compound  symmetry  system  observed  functional  remark  theoretical bandgap [eV]
orthorhombic I  -  -  band gap = 1.3 eV  HSE06  -  2.1
NaIn(TeO3)2  Pbca, no. 61  -  -  B3LYP  -  4.7
BaNd2Ti3O10  P21/m  -  -  PBE+D3  4f levels left out  2.3
sillenite Bi12GeO20  -  r2SCAN-optimized structure  band gap = 3.25 eV (optical)  QSGW with the vertex  -  4.5
BaHgS2  Pmc21  on the r2SCAN+rVV10 structure  -  PBE0  -  2.6
lithium barium gallium selenide LiBa4Ga5Se12  P-421c, no. 114  -  -  optB86b-vdW  -  1.8
Cs2ZnGe3Te8  P212121  on the r2SCAN+rVV10 structure  band gap = 1.07 eV (orthorhombic)  G0W0 from r²SCAN  -  1.4
Rb2In2(Te4O10)(TeO3)2  P-1  -  -  BLYP  -  3.0
NiSO4  Cmcm  -  -  BEEF-vdW  -  1.4
Ba3ThSe7  Imm2  on the r2SCAN+rVV10 structure  -  an optimally tuned hybrid with spin-orbit coupling  -  2.3
KVO3  Pbcm  -  band gap = 3.1 eV (powder, 295 K, diffuse reflectance)  GGA-PBE  -  3.0
Li2WO3(TeO3)  P21/c  -  -  B3LYP  -  5.3
ZnAl2O4 spinel  Fd-3m, no. 227  -  -  BLYP  -  3.9
lanthanum zirconium sulfide La2ZrS5  Pnma, no. 62  r2SCAN-optimized structure  -  HSE06  -  1.9
chalcopyrite AgGaS2  I-42d, no. 122  r2SCAN-optimized structure  band gap = 2.73 eV  HSE06 with spin-orbit coupling  -  2.2
inverse spinel MgFe2O4  Imma, no. 74  structure from r2SCAN with a Hubbard U correction  -  mTASK  -  2.1
lacunar spinel GaV4Se8  F-43m, no. 216  -  band gap = 0.17 eV (cubic lacunar spinel, single crystal, 300 K, infrared reflectivity)  r²SCAN0  -  1.6
antifluorite Rb2O  Fm-3m, no. 225  -  -  GGA-PBE  -  1.3
CuAl2O4 spinel  -  -  -  LDA  -  0.0
orthorhombic SiSe2  -  structure relaxed with r2SCAN+rVV10  SiSe2 (phase not stated): band gap = 2.4 eV  B3LYP  it relaxed far from the starting structure  3.0
Bi3O4Cl  C2/c, no. 15  r2SCAN-optimized structure  band gap = 3.16 eV (powder, optical absorption edge)  PBEsol-1/2  -  3.7
cubic La2O3  -  -  La2O3 (C-form, Ia-3): optical gap = 5.6 eV (film, onset of strong absorption, UV absorption edge)  revPBE+D3  -  3.7
chalcopyrite CdSiAs2  I-42d, no. 122  r2SCAN-optimized structure  band gap = 1.6 eV  G0W0 from r²SCAN  -  1.5
cesium yttrium mercury selenide CsYHgSe3  Cmcm, no. 63  -  band gap = 2.54 eV (single crystal, (001) face, single-crystal optical absorption)  HSEsol  -  2.3
ferroelectric NaNO2  -  -  optical gap = 3.22 eV (77 K, optical absorption onset)  GGA-PBE  -  2.5
Cs2PdSe8  I41/acd  -  -  r²SCANh  -  2.1
Ba3Dy2P4S16  Pbcn, no. 60  r2SCAN-optimized structure  -  LAK  4f levels left out  3.0
calcium zinc phosphide CaZn2P2  P-3m1, no. 164  r2SCAN-optimized structure  -  HSE06  -  1.5
trigonal Cs3Bi2Br9  -  -  optical gap = 2.46 eV (layered vacancy-ordered perovskite, powder, UV-vis reflectance)  HSE06+D3  -  3.1
chromium oxide Cr2O3  R-3c, no. 167  -  band gap = 3.5 eV (eskolaite)  optB86b-vdW  -  1.5
wolframite InTaO4  P2/c  on the r2SCAN structure  -  an optimally tuned hybrid with spin-orbit coupling  -  5.9
BiTeI  P3m1, no. 156  structure relaxed with r2SCAN+rVV10  optical gap = 0.46 eV (light polarised E parallel to c, possibly direct transition)  HSE06  -  1.7